Crystal & Space group & Theory & Formation enthalpy [eV atom⁻¹] & experiment \\
\hline
orthorhombic lithium strontium antimonide Li₄Sr₃Sb₄ & Immm & DFT (PBE) & -0.88 & - \\
rhombohedral titanium molybdenum boride TiMo₄B₁₅ & R3m & DFT (PBE) & -0.37 & - \\
orthorhombic iron fluoride FeF₄ & Cmce & r2SCAN+U & -2.08 & - \\
AgHgAsS3 & Cc & r2SCAN+rVV10 & -0.20 & - \\
tetragonal zinc nickel oxide ZnNi₂O₄ & P4₁22 & r2SCAN+U & -1.22 & - \\
KMgAs & P4/nmm & DFT (r2SCAN) & -0.85 & - \\
tetragonal barium rhodium arsenide BaRh₆As₄ & I4/mmm & DFT (r2SCAN) & -0.72 & - \\
K2PdBr4 & P4/mmm & r2SCAN+rVV10 & -1.32 & formation enthalpy = -938.1 kJ/mol (298.15 K, National Bureau of Standards selected thermochemical value) \\
orthorhombic rubidium barium manganese silicide Rb₅Ba₂MnSi₂ & Amm2 & DFT (r2SCAN) & -0.19 & - \\
orthorhombic intermetallic Sc₂NiIn₂Sn₄ & Cmmm & DFT (r2SCAN) & -0.38 & - \\
heazlewoodite (Ni₃S₂) & - & DFT (PBE) & -0.37 & formation enthalpy = -216 kJ/mol (give or take 0.017, at 298 K, by oxide-melt solution calorimetry) \\
Ba2Ni5O10Br2 & P-1 & r2SCAN+rVV10 & -1.49 & - \\
Na2Ni5Co2O14 & C2 & r2SCAN+rVV10 & -1.22 & - \\
TbMnWO6 & P1 & r2SCAN+U & -2.70 & - \\
tetragonal barium zinc selenide BaZnSe₂ & I4̄2d & HSEsol & -1.49 & - \\
CuCr2S4 & Fd-3m & DFT (PBE) & -0.65 & - \\
tetragonal intermetallic Cs₃Cd₈Sn & I4̄m2 & DFT (r2SCAN) & -0.11 & - \\
monoclinic calcium chromium oxide CaCr₂O₄ & P2₁/m & DFT (r2SCAN) & -2.72 & CaCr2O4 (phase not stated): formation enthalpy = -1830 kJ/mol (298 K) \\
rhombohedral actinium magnesium titanium oxide Ac₂MgTiO₆ & R3̄ & DFT (r2SCAN) & -3.57 & - \\
tetragonal VO₅As & P4/n & r2SCAN+U+rVV10 & -1.80 & - \\
ε-FeO(OH) & Pmn21 & r2SCAN+rVV10 & -1.48 & FeO(OH) (goethite, Pnma): formation enthalpy = -561.9 kJ/mol, or -1.456 eV/atom \\
orthorhombic tungsten iridium boride W₉Ir₉B₂ & Imm2 & DFT (PBE) & -0.27 & - \\
orthorhombic iron osmium chloride FeOsCl₈ & Immm & r2SCAN+U+rVV10 & -0.71 & - \\
hexagonal LaHSe & P6₃/mmc & r2SCAN+rVV10 & -1.78 & - \\